We ran PBE on monoclinic ZrO2 [P21/c] (+3% biaxial strain in the (001) plane, other dimensions held) and found that its average nearest-neighbor distance is 2.115 Å, its minimum first-shell coordination distance d<sub>min</sub> of Zr is 2.087 Å and its largest Zr–ligand distance in the first coordination shell is 2.445 Å. When LiFeC<sub>2</sub>O<sub>6</sub> [R32] (ε = +1.5% along [0001], all other strain components zero) is calculated with PBE, the average nearest-neighbor distance is 1.472 Å, the minimum first-shell coordination distance d<sub>min</sub> of C is 1.297 Å and the largest C–ligand distance in the first coordination shell is 1.297 Å. We ran r2SCAN on half-Heusler TiCoSb (ε = +2.4% along [110], all other strain components zero) and found that its average nearest-neighbor distance is 2.533 Å, its minimum first-shell coordination distance d<sub>min</sub> of Ti is 2.527 Å and its largest Ti–ligand distance in the first coordination shell is 2.582 Å. We ran rev-vdW-DF2 on h-BN [P63/mmc] (+2% uniaxial strain along [11-20], other dimensions held) and found that its average nearest-neighbor distance is 1.456 Å, its minimum first-shell coordination distance d<sub>min</sub> of B is 1.456 Å and its largest B–ligand distance in the first coordination shell is 1.470 Å. We ran PBE on GeSi3C4 [Cm] (+2% biaxial strain in the (001) plane, other dimensions held) and found that its average nearest-neighbor distance is 1.821 Å, its minimum first-shell coordination distance d<sub>min</sub> of C is 1.526 Å and its largest C–ligand distance in the first coordination shell is 1.962 Å. When TiCrN2 [P4/mmm] (+2.4% biaxial strain in the (110) plane, other dimensions held) is calculated with PBEsol, the average nearest-neighbor distance is 2.079 Å, the minimum first-shell coordination distance d<sub>min</sub> of N is 2.079 Å and the largest N–ligand distance in the first coordination shell is 2.129 Å. When rock-salt YbSe [Fm-3m] is calculated with PBE (remark: doubtful), the average nearest-neighbor distance is 2.952 Å, the cell length a is 5.905 Å and the average distance from the Se site to its 6 nearest neighbors is 2.952 Å. Measurements on it find a = 5.66 Å (diffraction). When WCrO<sub>6</sub> [Cmm2] (at the lattice parameters of WMoO<sub>6</sub>) is calculated with PBE (remark: doubtful), the average nearest-neighbor distance is 1.712 Å and the average distance from the Cr site to its 3 nearest neighbors is 1.639 Å. When sphalerite-type CdSe (+1.5% shear, axes [001] and [110]) is calculated with r2SCAN, the average nearest-neighbor distance is 2.650 Å, the minimum first-shell coordination distance d<sub>min</sub> of Cd is 2.650 Å and the largest Cd–ligand distance in the first coordination shell is 2.655 Å. We ran PBEsol on ZrSiO<sub>4</sub> [F-43m] (at the lattice parameters of TiSiO<sub>4</sub>) and found that its average nearest-neighbor distance is 1.624 Å and its average distance from the Zr site to its 4 nearest neighbors is 1.855 Å. When Cs<sub>2</sub>CuInBr<sub>6</sub> [I4/mmm] (+1.5% equibiaxial strain in (110), other strain components zero) is calculated with PBE, the average nearest-neighbor distance is 2.828 Å, the minimum first-shell coordination distance d<sub>min</sub> of Cu is 2.350 Å and the largest Cu–ligand distance in the first coordination shell is 2.350 Å. When Hf<sub>3</sub>CN<sub>2</sub> [P-3m1] (at the lattice parameters of Ti<sub>3</sub>CN<sub>2</sub>) is calculated with PBEsol, the average nearest-neighbor distance is 2.115 Å and the average distance from the Hf site to its 6 nearest neighbors is 2.118 Å. We ran PBE+D3(BJ) on In<sub>2</sub>GaSe<sub>2</sub>S [Cm] (+2.4% equibiaxial strain in (100), other strain components zero) and found that its average nearest-neighbor distance is 2.542 Å, its minimum first-shell coordination distance d<sub>min</sub> of In is 2.555 Å and its largest In–ligand distance in the first coordination shell is 2.780 Å. When YAl<sub>2</sub>N<sub>3</sub> [Cm] (at the lattice parameters of InAl<sub>2</sub>N<sub>3</sub>) is calculated with PBE, the average nearest-neighbor distance is 1.929 Å and the average distance from the Y site to its 4 nearest neighbors is 2.208 Å. We ran LDA on a freestanding sheet of Sb<sub>2</sub>S<sub>3</sub> and found that its average nearest-neighbor distance is 2.673 Å, its height difference Δz between the highest and lowest atoms is 6.434 Å, its cell length a is 3.825 Å and its S-site bond distance averaged over the first neighbor shell is 2.736 Å. We ran rev-vdW-DF2 on NiBr<sub>3</sub> [R-3] (at the lattice parameters of CrBr<sub>3</sub>) and found that its average nearest-neighbor distance is 2.454 Å and its average distance from the Ni site to its 6 nearest neighbors is 2.456 Å. When Cd<sub>2</sub>SSe [P4/mmm] (+2% equibiaxial strain in (001), other strain components zero) is calculated with PBEsol, the average nearest-neighbor distance is 2.765 Å, the minimum first-shell coordination distance d<sub>min</sub> of Cd is 2.765 Å and the largest Cd–ligand distance in the first coordination shell is 2.817 Å. We ran PBEsol on W<sub>2</sub>MoO<sub>9</sub> [P-3m1] (+1.5% equibiaxial strain in (0001), other strain components zero) and found that its average nearest-neighbor distance is 1.915 Å, its minimum first-shell coordination distance d<sub>min</sub> of Mo is 1.913 Å and its largest Mo–ligand distance in the first coordination shell is 1.913 Å. When PtGe<sub>2</sub> [Cmce] (at the lattice parameters of NiGe<sub>2</sub>) is calculated with r2SCAN, the average nearest-neighbor distance is 2.424 Å and the average distance from the Pt site to its 9 nearest neighbors is 2.523 Å. When Ir<sub>2</sub>Pd [I4/mmm] (ε = -3% along [001], all other strain components zero) is calculated with PBE, the average nearest-neighbor distance is 2.677 Å, the minimum first-shell coordination distance d<sub>min</sub> of Ir is 2.640 Å and the largest Ir–ligand distance in the first coordination shell is 2.755 Å. We ran PBE on Hf<sub>2</sub>Zr<sub>2</sub>NbN<sub>5</sub> [I4/mmm] (+2% equibiaxial strain in (110), other strain components zero) and found that its average nearest-neighbor distance is 2.253 Å, its minimum first-shell coordination distance d<sub>min</sub> of N is 2.222 Å and its largest N–ligand distance in the first coordination shell is 2.394 Å. We ran PBE+D3(BJ) on Sn<sub>3</sub>SSe<sub>5</sub> [P3m1] (+2% equibiaxial strain in (0001), other strain components zero) and found that its average nearest-neighbor distance is 2.725 Å, its minimum first-shell coordination distance d<sub>min</sub> of Se is 2.741 Å and its largest Se–ligand distance in the first coordination shell is 2.748 Å. When LiIrAl<sub>2</sub> [Fm-3m] (at the lattice parameters of LiIrGa<sub>2</sub>) is calculated with PBEsol, the average nearest-neighbor distance is 2.612 Å and the average distance from the Al site to its 8 nearest neighbors is 2.612 Å. When Ge2Al2O5 [P-3m1] (on the lattice of Ge2Ga2O5) is calculated with r2SCAN+rVV10, the average nearest-neighbor distance is 2.090 Å and the average distance from the Al site to its 3 nearest neighbors is 1.868 Å.